Computed values

compound  space group  functional  volume [Å³ per atom]  lab value
Ba3MgSb2O9  P63/mmc  DFT (LDA)  14  volume = 14.21 Å³/atom (diffraction)
Ba₃InS₄Cl  I4/mcm  PBE0  28  volume = 27.93 Å³/atom (296 K, diffraction)